First-principles data

1. tetragonal Ti4Nb3Al9 (P4/mmm, tetragonal), V_Al^{×} defect (next to 8 Al and 4 Ti), periodic cell with 32 atoms: r2SCAN meta-GGA mean outward shift of the defect site's first shell of neighbours 0.000 Å, largest shift of a host atom 0.054 Å
2. rhombohedral SnSiGe2 (R3m, rhombohedral), V_Si^{×} defect, periodic cell with 28 atoms: GGA-PBE density of states within about 0.4 eV of the Fermi level 0.214 states/eV per atom
3. Al5GaP2As4 (Cm): r2SCAN meta-GGA (remark: doubtful: it includes the strain energy of another functional's geometry) formation energy -0.63 eV/atom
4. chalcopyrite CuGaSe2, Ga_Cu^{×} defect, relative to the pure elements, supercell of 32 atoms: PET-MAD-S 1.6+D3(BJ) (machine-learned potential) formation energy 0.98 eV
5. monoclinic ZrTi2SnS8 (P2, monoclinic), two-dimensional (2D) nanosheet, 1-layer: rev-vdW-DF2 (remark: doubtful: the cell's symmetry or starting geometry may have kept it from a lower structure) ionization potential 6.40 eV
6. (10-11) rhombohedral Pt3Pd2 surface (R-3m, rhombohedral), 9.5 Å thin film: GGA-PBE (remark: doubtful: it includes the strain energy of another functional's geometry) surface energy 1.75 J/m2
7. (11-20) trigonal Pb3SSeTe surface (P3m1, trigonal), 8.9 Å thin film: r2SCAN meta-GGA computed band gap 1.46 eV
8. rhombohedral SnPbSi2S6 (R3, rhombohedral): GGA-PBE (remark: doubtful: it includes the strain energy of another functional's geometry) formation energy -0.41 eV/atom
9. YScO3 (P3m1): HSEsol computed smallest direct gap 5.552 eV
10. rhombohedral GaAlSb2 (R3m, rhombohedral), Al_Ga^{×} defect, relative to the pure elements, supercell of 28 atoms: AM05 (remark: doubtful: it includes the strain energy of another functional's geometry) formation energy 0.09 eV
11. GaP: PBE+D3(BJ) bulk modulus 86 GPa [measured: bulk modulus 88.7 GPa]
12. tetragonal Al2SbAs (P-4m2, tetragonal): GW (G0W0 from PBE) computed band gap 1.26 eV
13. Sr4Ti3O10 (I4/mmm), N substituting for O (site 1 of 4), 10% N: revTPSS (remark: doubtful) net spin moment of the cell 0.920 μB, largest spin moment on one atom 0.437 μB
14. CsCdBr3 (P63/mmc): PET-MAD-S 1.6 (machine-learned potential) formation energy -1.62 eV/atom [measured: formation enthalpy -743 kJ/mol, or -1.54 eV/atom (powder, 298.1 K, solution calorimetry)]
15. monoclinic Si3Ge2C (Pm, monoclinic): GGA-PBE density 3.812 g/cm³, mean distance to the nearest neighbour 2.135 Å, lattice constant a 6.368 Å, lattice constant b 3.641 Å, lattice constant c 9.075 Å, β of the conventional cell 90.34 °
16. WMoS2Se2 (P-6m2): DFT-LDA computed widest gap near the Fermi level 0.762 eV, computed gap between filled and empty levels 0.762 eV [measured: WMoS2Se2 (alloy, P63/mmc): optical gap 1.74 eV (nanostructure, UV-Vis absorbance)]